monoclinic MoSn$_3$S$_6$Se$_2$ (space group #12) by PET-OMat-S (machine-learned potential) -> Voigt–Reuss–Hill shear modulus 21.26 GPa, Young's modulus (Voigt–Reuss–Hill average) 52.19 GPa, ν (Hill average) 0.227, longitudinal wave velocity of the polycrystalline aggregate 3.695 km/s, transverse wave speed c$_T$ in a polycrystalline solid 2.196 km/s, θ$_D$ from the mean sound velocity 247.0 K
tetragonal Al$_4$AsSe$_3$ (space group #139) by DFT-r2SCAN (remark: without LO-TO splitting) -> highest-frequency Γ mode without LO–TO splitting 224 cm-1
trigonal MgYAu$_2$Cd$_2$ (space group #164), (0001) plane strained biaxially by +1.5% by PET-MAD-S 1.6 (machine-learned potential) -> frequency of the lowest Γ-point optical mode (negative values denote imaginary frequencies) 47.90 cm-1
Zr2RuVN4 (space group P3m1) by vdW-DF (remark: doubtful: it includes the strain energy of another functional's geometry) -> formation energy -0.92 eV per atom
tetragonal Be$_2$CuInS$_4$ (space group #121) by DFT-r2SCAN -> density ρ 3.826 g/cm^3, average nearest-neighbor distance ⟨d$_{NN}$⟩ 2.206 Å, lattice parameter along the a axis 5.143 Å, c lattice constant 10.65 Å, average distance from the In site to its 4 nearest neighbors 2.451 Å
trigonal Ti$_5$Mo (space group #164) by HSEsol+SOC -> computed bandgap energy 0.00 eV
tetragonal ordered NaBeAs$_{0.25}$P$_{0.75}$ (space group #107), under 9 GPa by DFT-r2SCAN -> lattice parameter along the a axis 5.177 Å, c lattice constant 12.70 Å, density ρ 2.887 g/cm^3, average nearest-neighbor distance ⟨d$_{NN}$⟩ 2.394 Å, shortest As–neighbor distance in the first coordination shell 2.279 Å, distance from As to its farthest first-shell neighbor 2.279 Å
cubic BaSrAuP (space group #216) by PBEsol+D3(BJ) -> CBM effective mass 0.11 m₀
hexagonal BaPt$_3$B$_2$ (space group #191), with the lattice vectors of BaRh$_3$B$_2$ by DFT-r2SCAN -> density of states N(E) averaged over approximately E$_F$ ± 0.2 eV 0.501 states/eV per atom, isotropically averaged Drude plasma energy 5.172 eV, intraband plasma energy for polarisation parallel to the basal plane 4.806 eV, c-axis unscreened plasma energy 5.835 eV, ⟨ρλ⟩ (orientational average) 10.98 10⁻¹⁶ Ω m², ab-plane ρ × λ 11.64 10⁻¹⁶ Ω m²
rhombohedral Bi$_3$AlS$_6$ (space group #160) by r2SCAN+D4 (remark: doubtful) -> CBM effective mass 0.34 m₀
In4Al4PAs7 (space group R3m) by PET-MAD-S 1.6 (machine-learned potential) -> C44 28.30 GPa, ν (Hill average) 0.285, hardness (Vickers, empirical estimate) 4.796 GPa, longitudinal wave velocity of the polycrystalline aggregate 4.786 km/s, transverse wave speed c$_T$ in a polycrystalline solid 2.624 km/s, θ$_D$ from the mean sound velocity 296.9 K
orthorhombic Sr$_2$CuZn (space group #38) by DFT-r2SCAN -> total EPC strength λ 0.277, average distance an electron travels between collisions at 300 K 9.912 nm
SmBi2O4Cl (space group P4/mmm) by PBEsol+D3(BJ)+U (remark: doubtful: the cell isn't fully relaxed) -> density of states N(E) averaged over approximately E$_F$ ± 0.2 eV 0.487 states/eV per atom, spin polarisation in the vicinity of the Fermi level 100 %, maximum local spin moment 5.020 Bohr magnetons
CsCl-type CoSi (space group Pm-3m), -0.75% biaxial strain in the (001) plane by WC -> density of states N(E) averaged over approximately E$_F$ ± 0.2 eV 0.869 states/eV per atom, ⟨v$_F$⟩ 2.628 10⁵ m/s, spin polarisation in the vicinity of the Fermi level -53.26 %, maximum local spin moment 0.501 Bohr magnetons
tetragonal CuZn$_2$Al (space group #119) by PET-OMat-S (machine-learned potential) -> frequency of the lowest Γ-point optical mode (negative values denote imaginary frequencies) 127.4 cm-1
Hg2CuTi-type Ti$_2$CoAl by DFT-PBEsol -> net magnetic moment μ 0.50 Bohr magnetons per atom
Ta2Co (space group I4/mcm), -1% biaxial strain in the (001) plane by DFT (LDA) -> density of states N(E) averaged over approximately E$_F$ ± 0.2 eV 0.840 states/eV per atom
cyclohexaselenium (Se) by rVV10 -> cell volume per atom 27.6 Å³ per atom [lab value: volume = 27.51 Å³/atom (diffraction)]
SeOF2 (space group P21/m) by PBEsol+D3 (remark: doubtful: it relaxed to a cell whose proportions differ from the given one's by over 8%; without LO-TO splitting) -> highest-frequency Γ mode without LO–TO splitting 931 cm-1
Al4P2AsSb (space group P-4m2) by DFT-PBEsol -> C33 106.9 GPa, C44 48.94 GPa, ν (Hill average) 0.275, hardness (Vickers, empirical estimate) 5.842 GPa, longitudinal wave velocity of the polycrystalline aggregate 6.141 km/s, transverse wave speed c$_T$ in a polycrystalline solid 3.420 km/s
tetragonal TiCoAl$_2$ (space group #123) by DFT-r2SCAN -> density of states N(E) averaged over approximately E$_F$ ± 0.2 eV 0.624 states/eV per atom, ⟨v$_F$⟩ 3.867 10⁵ m/s, spin polarisation in the vicinity of the Fermi level -17.04 %, maximum local spin moment 1.659 Bohr magnetons
monoclinic Ga$_3$AlN$_3$Sb (space group #8) by HSE12s+SOC (remark: doubtful) -> computed bandgap energy 0.28 eV
rhombohedral SrThCl$_6$ (space group #148), +1.5% shear, axes [11$\bar{2}$0] and [0001] by MS0 -> computed lowest direct band-gap energy E$_{dir}$ 5.274 eV
cubic ZrPtGe (space group #216), under 4.5 GPa by LDA (VWN)+SOC -> computed lowest direct band-gap energy E$_{dir}$ 1.778 eV
orthorhombic Ti$_3$Zn$_2$In (space group #65) by MACE-MPA-0 (machine-learned potential) -> frequency of the lowest Γ-point optical mode (negative values denote imaginary frequencies) 120.1 cm-1
cubic KNa$_2$As (space group #225) by HSE12 -> computed bandgap energy 1.49 eV
triclinic WNbZrSnS$_8$ (space group #2) by DFT-HSE06 -> formation energy -0.89 eV per atom
rhombohedral Pb$_4$SnSe$_2$Te$_3$ (space group #160), (0001) plane strained biaxially by -3% by HSEsol+SOC -> cell volume per atom 29.6 Å³ per atom
C49 HfSi2 (space group Cmcm) by DFT-r2SCAN -> frequency of the lowest Γ-point optical mode (negative values denote imaginary frequencies) 111.5 cm-1
orthorhombic AlNbO$_4$ (space group #65) by RPA@r2SCAN -> total energy with respect to the I$\bar{4}$m2 structure -28.38 meV atom⁻¹
La2AgCuSi2 (space group P-6m2) by DFT-r2SCAN -> cell volume per atom 22.6 Å³ per atom
orthorhombic Ga$_3$AlNP$_3$ (space group #25) by r2SCAN+SOC -> CBM effective mass 0.20 m₀